DFT results

compound, space group, case, measured, functional, remark, result
Lu2Pt8GaSb, R3m, -, -, PBEsol, -, lattice parameter a 5.288 Å; unit-cell edge length c 26.19 Å; crystal density 16.52 g/cm³; mean NN distance 2.724 Å; minimum first-shell coordination distance d_min of Ga 2.721 Å; maximum first-shell Ga–neighbour separation r_max 2.721 Å
ordered Zr0.125Ti0.875Si, No. 38, "(100) biaxial strain, ε = -0.8%", -, PBEsol, -, lattice parameter a 3.664 Å; b 14.83 Å; unit-cell edge length c 8.601 Å; crystal density 4.625 g/cm³; mean NN distance 2.592 Å; minimum first-shell coordination distance d_min of Si 2.535 Å
ScInN2, R-3m, -1% biaxial strain in the (0001) plane, -, PBE, -, lattice parameter a 3.253 Å; unit-cell edge length c 15.85 Å; crystal density 6.441 g/cm³; mean NN distance 2.277 Å; minimum first-shell coordination distance d_min of In 2.337 Å; maximum first-shell In–neighbour separation r_max 2.337 Å
ordered Si0.5Ge2.5N4, No. 6, "(001) biaxial strain, ε = +1.6%", -, r2SCAN, -, lattice parameter a 8.097 Å; b 3.101 Å; unit-cell edge length c 7.935 Å; crystal density 4.874 g/cm³; mean NN distance 1.815 Å; minimum first-shell coordination distance d_min of Si 1.735 Å
Ni6Si2Ge, P-6, at 20 GPa, -, PBEsol, "doubtful: the k-mesh, or the interpolation on it, may be too coarse", lattice parameter a 6.335 Å; unit-cell edge length c 2.616 Å; maximum first-shell Ni–neighbour separation r_max 2.616 Å
Sb3As, No. 166, "(0001) biaxial strain, ε = +3%", -, PBE, -, lattice parameter a 8.767 Å; unit-cell edge length c 10.99 Å; crystal density 5.994 g/cm³; mean NN distance 2.788 Å; minimum first-shell coordination distance d_min of As 2.788 Å; maximum first-shell As–neighbour separation r_max 2.788 Å
Ta2Nb4O15, No. 8, -, -, r2SCAN, -, lattice parameter a 12.65 Å; b 7.037 Å; unit-cell edge length c 7.157 Å; crystal density 5.979 g/cm³; mean NN distance 1.922 Å; angle between the a and c axes of the conventional cell 121.9 deg
CrPtS4, P2/m, +1% biaxial strain in the (100) plane, -, rVV10, -, lattice parameter a 5.050 Å; b 3.585 Å; unit-cell edge length c 6.146 Å; crystal density 5.601 g/cm³; mean NN distance 2.408 Å; minimum first-shell coordination distance d_min of Cr 2.400 Å
Tl3SbS3, No. 160, -, "a = 9.519, c = 7.364 Å (diffraction)", PBEsol, -, lattice parameter a 9.344 Å; unit-cell edge length c 7.353 Å; crystal density 7.446 g/cm³; mean NN distance 2.682 Å; minimum first-shell coordination distance d_min of S 2.456 Å; maximum first-shell S–neighbour separation r_max 2.456 Å
ZnTiCO, No. 160, -, -, PBE, -, lattice parameter a 3.418 Å; unit-cell edge length c 15.24 Å; crystal density 4.564 g/cm³; mean NN distance 1.927 Å; minimum first-shell coordination distance d_min of O 2.024 Å; maximum first-shell O–neighbour separation r_max 2.024 Å
hexagonal BN, -, "(0001) biaxial strain, ε = -1.5%", "unstrained BN (hexagonal, graphite-like, P63/mmc): a = 2.504, c = 6.674 Å; unstrained BN (layered, graphite-like, P63/mmc): density = 2.25 g/cm³", rev-vdW-DF2, -, lattice parameter a 2.475 Å; unit-cell edge length c 6.548 Å; crystal density 2.373 g/cm³; mean NN distance 1.429 Å; minimum first-shell coordination distance d_min of B 1.429 Å; maximum first-shell B–neighbour separation r_max 1.429 Å
Sn2CGe, No. 115, -, -, PBEsol, -, lattice parameter a 3.906 Å; unit-cell edge length c 5.673 Å; crystal density 6.177 g/cm³; mean NN distance 2.350 Å; minimum first-shell coordination distance d_min of Ge 2.566 Å; maximum first-shell Ge–neighbour separation r_max 2.566 Å
In, No. 221, at 1 GPa, "In (distorted cubic close-packed, I4/mmm) at ambient pressure: density = 7.29 g/cm³ (298 K)", PBE, -, lattice parameter a 3.057 Å; crystal density 6.671 g/cm³; mean NN distance 3.057 Å; mean bond length between the In site and its 6 nearest neighbours 3.057 Å
Ba3SrSn4O12, Pmm2, +2.4% uniaxial strain along [100], -, PBEsol, -, lattice parameter a 5.942 Å; b 8.148 Å; unit-cell edge length c 5.795 Å; crystal density 6.904 g/cm³; mean NN distance 2.187 Å; minimum first-shell coordination distance d_min of Sr 2.597 Å
ordered Mg0.75Zn0.25O, No. 65, -, -, PBE, -, lattice parameter a 6.037 Å; b 8.543 Å; unit-cell edge length c 3.024 Å; crystal density 4.308 g/cm³; mean NN distance 2.124 Å
Ti6AlSiC4, No. 187, "(0001) biaxial strain, ε = +2%", "unstrained Ti3Si0.5Al0.5C2 (alloy, P63/mmc): density = 4.35 g/cm³ (polycrystal, 298 K)", PBE, -, lattice parameter a 3.139 Å; unit-cell edge length c 17.99 Å; crystal density 4.221 g/cm³; mean NN distance 2.240 Å; minimum first-shell coordination distance d_min of Al 2.906 Å; maximum first-shell Al–neighbour separation r_max 3.139 Å